formula & symmetry & case & method & remark & result & experiment \\
\hline
ZrTiO$_4$ (zirconium titanate) & C2, #5 & - & GW (G0W0 from PBE) & - & calculated smallest direct gap 4.718 eV & ZrTiO4 (alloy, Pbcn): band gap 3.65 eV (diffuse reflectance at room temperature) \\
Ga$_2$CS & I$\bar{4}$2d, #122 & -1.2% biaxial strain parallel to (100) & HSEsol & - & calculated smallest direct gap 2.337 eV & - \\
Cd$_3$SnS$_3$Se & R3m, #160 & - & HSE06 & doubtful & calculated smallest direct gap 1.527 eV & - \\
MgHgTe$_2$ & P$\bar{4}$m2, #115 & ε$_{biax}$ = +1% in the (001) plane, all other strains zero & HSE06 & - & calculated smallest direct gap 1.304 eV; energy relative to the unstrained cell 1.780 meV/atom; mean in-plane stress, positive in tension 0.809 GPa & - \\
GeSi$_7$ & Pmm2, #25 & uniaxial [001] strain of +3%, laterally clamped & M06-2X & - & calculated smallest direct gap 3.376 eV & - \\
AgHg$_2$GaTe$_4$ & I$\bar{4}$2m, #121 & ε$_{biax}$ = +2.4% in the (001) plane, all other strains zero & HSE06 & - & calculated smallest direct gap 0.389 eV; energy relative to the unstrained cell 10.01 meV/atom; mean in-plane stress, positive in tension 1.999 GPa & - \\
La$_4$N$_2$Se$_3$ & C2/c, #15 & - & N12-SX & - & calculated smallest direct gap 2.482 eV & - \\
TaRhGe & F$\bar{4}$3m, #216 & - & HSE06 & - & calculated smallest direct gap 2.245 eV & - \\
magnesium metasilicate post-perovskite & - & ε_[010] = +1%, uniaxial & HSE06 & - & calculated smallest direct gap 6.926 eV & unstrained MgSiO3 (enstatite, Pbca): band gap 8.8 eV (300 K, normal-incidence specular reflectance) \\
LiNbOsPb & F$\bar{4}$3m, #216 & - & N12 & - & calculated smallest direct gap 1.259 eV & - \\
ZnHgTe$_2$ & P3m1, #156 & -3% biaxial strain parallel to (11$\bar{2}$0) & HSE06 & - & calculated smallest direct gap 0.787 eV; energy relative to the unstrained cell 13.96 meV/atom; mean in-plane stress, positive in tension -2.214 GPa & - \\
Sb$_2$Te$_5$ & Fdd2, #43 & - & GW (G0W0 from PBEsol) & - & calculated smallest direct gap 1.075 eV & - \\
CsYSSe & R3m, #160 & using the CsScSSe cell parameters & r2SCAN & - & calculated smallest direct gap 2.699 eV & - \\
ScAgSe$_2$ & P2/m, #10 & - & TASK & - & calculated smallest direct gap 2.045 eV & - \\
SnHg2TeSSe & P21 & at 1 GPa & CAM-B3LYP & - & calculated smallest direct gap 3.803 eV & - \\
WAlO4 & C2/m & -1% biaxial strain in the (001) plane & HSE06 & - & calculated smallest direct gap 2.381 eV; energy relative to the unstrained cell 2.793 meV/atom; mean in-plane stress, positive in tension -4.568 GPa & - \\